DFT results

ZrSeS (P-4m2)
functional: SCAN0
calculated min. direct gap: 1.594 eV

TaMn4Al3 (No. 123)
functional: hybrid DFT (HSE06)
remark: doubtful: the cell is unstable against strain in DFT
bulk modulus: 91 GPa

Cd3Be5S4Se4 (No. 156)
functional: hybrid DFT (HSE06)
mean atomic volume: 19.6 Å³ per atom

Au2CuSn (Fm-3m)
functional: DFT (r2SCAN)
mean density of states in a window of roughly ±0.2 eV centred on E_F: 0.256 states/eV per atom
average electron speed at the Fermi level: 9.739 10⁵ m/s

Ga2BPAs2 (No. 44)
functional: SOGGA11-X
calculated E_gap: 2.81 eV

CsZnP (No. 187), under uniaxial strain of -2.4% in the [1-100] direction, other dimensions fixed
functional: r²SCAN0+SOC
calculated min. direct gap: 2.287 eV
E_strained − E_unstrained: 5.448 meV per atom
tension-positive uniaxial stress: -2.633 GPa

CrAl3 (No. 139)
functional: mBEEF
mean density of states in a window of roughly ±0.4 eV centred on E_F: 0.296 states/eV per atom
largest on-site spin moment: 2.979 μB

In4GaScP6 (No. 25)
functional: v2-sregTM
directional harmonic mean hole mass ⟨1/m_h*⟩⁻¹: 0.342 m0

cubic sodium selenoantimonate, P = 3 GPa
functional: DFT (PBEsol)
frequency of the lowest Γ-point optical mode (negative values denote imaginary frequencies): 64.94 1/cm
Δn (n_e − n_o): 0.000

Co2NiGa (No. 123)
functional: MS-B86bl
mean density of states in a window of roughly ±0.2 eV centred on E_F: 0.614 states/eV per atom
average electron speed at the Fermi level: 2.325 10⁵ m/s
spin polarisation in the vicinity of the Fermi level: -62.32 %
largest on-site spin moment: 1.628 μB

CuBC4N4 (P-43m), +1% biaxial strain in the (110) plane
functional: hybrid DFT (HSE06)
calculated min. direct gap: 4.910 eV
E_strained − E_unstrained: 0.468 meV per atom
mean in-plane stress σ_∥ (positive = tensile): 0.520 GPa

RbKZnSe (F-43m), on the lattice of RbKZnTe
functional: DFT (r2SCAN)
arithmetic mean of the Voigt and Reuss shear moduli: 5.17 GPa
Hill-averaged Young's modulus: 13.05 GPa
single-crystal elastic constant C11: 18.28 GPa
single-crystal elastic constant C12: 4.59 GPa
single-crystal elastic constant C44: 4.28 GPa

silver aluminum diselenide (AgAlSe2) (No. 33), at the lattice parameters of AgAlS2
functional: DD-RSH-CAM
remark: doubtful: a control may not isolate what it is meant to, or may not be quite as described
calculated min. direct gap: 3.464 eV
measured: unstrained AgAlSe2 (I-42d): band gap = 2.5 eV

NbVSe4 (Pm), on the lattice of NbMoSe4
functional: rVV10
magnetic moment: 0.29 μB/atom

LaFCl2 (No. 194), (0001) in-plane biaxial strain of +0.8%
functional: HSE06+D3
mean atomic volume: 24.8 Å³ per atom

fluorite-type silicon dioxide
functional: DFT-LDA
calculated E_gap: 1.84 eV
measured: SiO2 (quartz, P3121): band gap = 9.0 eV (approximate)